Computed values

Sn5AuIr4 (P4/mmm) / PBEsol / average volume per atom: 18 Å³ per atom
Zr3Ca4O10 (I4/mmm) / r2SCAN / average volume per atom: 14 Å³ per atom
Cr3CP (Cmcm), spins antiparallel between neighbouring (100) planes / PBEsol / average volume per atom: 10 Å³ per atom
TiRu4Nb3 (I4/mmm) / PET-OMat-S (machine-learned potential) / average volume per atom: 16 Å³ per atom
C2I4O2Pt2 (C2/c), -0.8% (010) biaxial strain / rVV10 / average volume per atom: 28 Å³ per atom
cubic boron nitride, +2% (111) biaxial strain / PET-OMat-S (machine-learned potential) / average volume per atom: 6 Å³ per atom [measured: unstrained BN (F-43m): volume = 5.91 Å³/atom (diffraction)]
Au2V (C2/m) / PBEsol / average volume per atom: 16 Å³ per atom [measured: Au2V (Cmcm): volume = 15.93 Å³/atom (diffraction)]
GaMg3N3 (P6_3/mmc) / PBEsol / average volume per atom: 14 Å³ per atom